DFT results

[LAK] Cd5ZnS3Se3 (P3m1), +1% biaxial strain in the (0001) plane: calculated bandgap energy = 1.49 eV
[DFT-LDA] ordered Hf₀.₅Ti₀.₅SeTe (P3m1), -0.5% biaxial strain in the (0001) plane: calculated bandgap energy = 0.00 eV
[HSE06@PBE] cubic cesium lead bromide, -1.5% biaxial strain in the (111) plane: calculated bandgap energy = 1.86 eV
[GW (G0W0 from PBE)] Li2HfTeO6 (R3): calculated bandgap energy = 5.63 eV [measured: band gap = 3.98 eV (powder)]
[HSE06 hybrid DFT] HfSSe (P3̄m1): calculated bandgap energy = 1.00 eV
[HSE06@PBE] MgSnO2 (P4mm): calculated bandgap energy = 2.23 eV
[DFT (PBEsol)] Hf₂Pb₃C₃Sn₂ (R3m): calculated bandgap energy = 0.00 eV
[DFT-LDA] 3R-WS2 (R3m): calculated bandgap energy = 0.96 eV [measured: optical gap = 2.07 eV (3R)]
[rev-vdW-DF2] FeTaS4 (P-6m2), +1.5% biaxial strain in the (0001) plane: calculated bandgap energy = 0.00 eV
[PBE0@PBE] WSSe (P-6m2): calculated bandgap energy = 1.96 eV [measured: WSSe (P3m1): optical gap = 1.89 eV (film, 1 layer, 4 K, reflectance contrast and photoluminescence)]
[GW (G0W0 from PBE)] aluminum arsenide: calculated bandgap energy = 2.03 eV [measured: band gap = 2.15 eV (zincblende, 298 K)]
[DFT (PBEsol)] CaTl₂Sn (P4/mmm): calculated bandgap energy = 0.00 eV
[DFT (PBEsol)] Pb₂Si₂CGe₃ (Amm2), on the lattice of Sn2Si2CGe3: calculated bandgap energy = 0.00 eV
[HSE06@PBE] ordered GaP₀.₅As₀.₅ (Pm), +1.2% biaxial strain in the (010) plane: calculated bandgap energy = 1.79 eV [measured: unstrained GaP0.5As0.5 (alloy, F-43m): band gap = 2.05 eV]
[WC] Ba₂ZrSnO₆ (P4/mmm), at 8 GPa: calculated bandgap energy = 2.76 eV [measured: BaZr0.5Sn0.5O3 (alloy, Pm-3m) at ambient pressure: band gap = 4.2 eV (UV-vis diffuse reflectance at room temperature)]
[GLLB-SC] LiCuIn₂Se₄ (I4̄), -3.6% biaxial strain in the (001) plane, other dimensions held: calculated bandgap energy = 1.53 eV [measured: unstrained LiCuIn2Se4 (alloy, I-42d): band gap = 1.5 eV]
[HSE06@PBE] ordered In₀.₂₅Al₀.₇₅N (Pm), +3% biaxial strain in the (001) plane: calculated bandgap energy = 3.00 eV
[DFT (PBE)] ordered ZnSn₀.₅Ge₀.₅N₂ (Pc), +1.5% uniaxial strain along [001], other dimensions held: calculated bandgap energy = 0.65 eV
[HSE06 hybrid DFT] Na₃OCl (Pm3̄m), +2% biaxial strain in the (001) plane, other dimensions held: calculated bandgap energy = 3.62 eV
[MS2] indium (R3̄m): calculated bandgap energy = 0.00 eV [measured: In (I4/mmm): band gap = 0 eV (a metal, no gap)]
[PBE0@PBE] ordered CsPbBr₁.₅I₁.₅ (Cmmm), +1.5% biaxial strain in the (010) plane, other dimensions held: calculated bandgap energy = 2.65 eV [measured: CsPbBr1.5I1.5 (alloy, Pnma): band gap = 2.17 eV (film, 295 K, optical absorption)]
[DFT (PBEsol)] RuCoAl₂ (Fm3̄m), -2.4% uniaxial strain along [111]: calculated bandgap energy = 0.00 eV
[PBEsol+D3(BJ)] Al4PAs3 (Cm): calculated bandgap energy = 1.58 eV
[DFT (PBEsol)] ordered Cd₀.₄Zn₀.₆S₀.₆Se₀.₄ (R3m), on the lattice of Mg2Zn3S3Se2: calculated bandgap energy = 0.85 eV
[DFT (PBE)] kesterite CZTS, +1.5% shear strain between [001] and [110]: calculated bandgap energy = 0.20 eV
[PBE+D3(BJ)] Janus PtSSe, +2.4% biaxial strain in the (0001) plane: calculated bandgap energy = 0.00 eV
[GW (G0W0 from PBE)] AlCl3 (C2/m): calculated bandgap energy = 7.89 eV
[DFT (PBEsol)] Al₆N₅P (Cm): calculated bandgap energy = 0.62 eV
[HSE06 hybrid DFT] YZnGaO₄ (R3m): calculated bandgap energy = 4.06 eV
[RPBE] aluminum nitride, +1.2% shear strain between [0001] and [1-100]: calculated bandgap energy = 4.01 eV [measured: unstrained AlN (adamantine, P63mc): band gap = 6.2 eV (300 K)]
[r2SCAN meta-GGA] GeSi3 (R3m), +1.5% biaxial strain in the (0001) plane: calculated bandgap energy = 0.72 eV
[HSE06@PBE] elpasolite-type Cs₂AgInF₆: calculated bandgap energy = 3.98 eV